Computed values

TaSiAs (space group P4/nmm), +1% biaxial strain in the (001) plane
functional: PET-OMAD-S (machine-learned potential)
mean atomic volume: 16.1 Å³/atom
measured: unstrained TaSiAs (P4/nmm): volume = 16.03 Å³/atom (diffraction)

trigonal Zn6Te5Se (space group P31m, #157)
functional: LDA
mean atomic volume: 26.9 Å³/atom

tetragonal CuInTe2 (space group I-42d, #122)
functional: PBE+D3
mean atomic volume: 30.5 Å³/atom
measured: volume = 29.33 Å³/atom (diffraction)

rhombohedral YScIn2O6 (space group R3, #146)
functional: MACE-MPA-0 (machine-learned potential)
mean atomic volume: 13.4 Å³/atom

FeSbO4 (space group F222)
functional: PBE
mean atomic volume: 12.8 Å³/atom

2H-InAs
functional: GFN1-xTB (tight binding)
mean atomic volume: 28.1 Å³/atom
measured: InAs (F-43m): volume = 27.79 Å³/atom (diffraction)

Nb2RuCu (space group P4/mmm), -1% uniaxial strain along [001]
functional: PBEsol
mean atomic volume: 15.1 Å³/atom

cubic FeNi2O4 (space group Fd-3m, #227), +1.5% biaxial strain in the (001) plane
functional: PBEsol
remark: doubtful
mean atomic volume: 9.2 Å³/atom

rhombohedral Hg2BiCl (space group R3m, #160), at 1.5 GPa
functional: PBE
mean atomic volume: 35.1 Å³/atom

Zn2SSe (space group R3m), at 3 GPa
functional: Stillinger-Weber (force field)
mean atomic volume: 20.7 Å³/atom

orthorhombic ordered Ta0.5Nb0.5P (space group Imm2, #44)
functional: PBEsol
mean atomic volume: 15.5 Å³/atom

monoclinic In2GaAlAs4 (space group Pm, #6)
functional: PBE
mean atomic volume: 26.5 Å³/atom

trigonal InAlPAs (space group P3m1, #156)
functional: PBE
mean atomic volume: 24.9 Å³/atom

orthorhombic ordered Mg0.25Zn0.75O (space group Pmm2, #25), +1.5% biaxial strain in the (001) plane
functional: rigid-ion Morse (force field)
mean atomic volume: 11.8 Å³/atom

hexagonal Ce3TaO6Cl3 (space group P6_3/m, #176)
functional: PET-OMat-S (machine-learned potential)
mean atomic volume: 15.8 Å³/atom
measured: volume = 15.49 Å³/atom (diffraction)

orthorhombic TiNbSi4 (space group Amm2, #38), -3% biaxial strain in the (001) plane
functional: PBE
mean atomic volume: 14.2 Å³/atom

monoclinic ordered InP0.6As0.4 (space group Cm, #8), -0.5% uniaxial strain along [001]
functional: GFN1-xTB (tight binding)
mean atomic volume: 27.1 Å³/atom

Janus SnSSe, -1% biaxial strain in the (0001) plane
functional: PBEsol+D3(BJ)
mean atomic volume: 22.2 Å³/atom

tetragonal ordered In0.5Al0.5Sb (space group P-4m2, #115), +1.6% uniaxial strain along [001]
functional: r2SCAN
mean atomic volume: 32.4 Å³/atom

tetragonal BaMn2Sb2 (space group I4/mmm, #139)
functional: PBEsol
remark: not the ground state
mean atomic volume: 24.7 Å³/atom

LaLuCO (space group R3m), -3% uniaxial strain along [0001]
functional: PBEsol
mean atomic volume: 15.8 Å³/atom

rhombohedral Ni2H (space group R-3m, #166)
functional: PBE
mean atomic volume: 7.9 Å³/atom

tetragonal Sr3TiMoO7 (space group I4mm, #107), +3% biaxial strain in the (100) plane
functional: PBE
mean atomic volume: 14.0 Å³/atom

tetragonal ordered Mg0.5Zn0.5O (space group P4/mmm, #123), -0.8% uniaxial strain along [110]
functional: PBE
mean atomic volume: 9.9 Å³/atom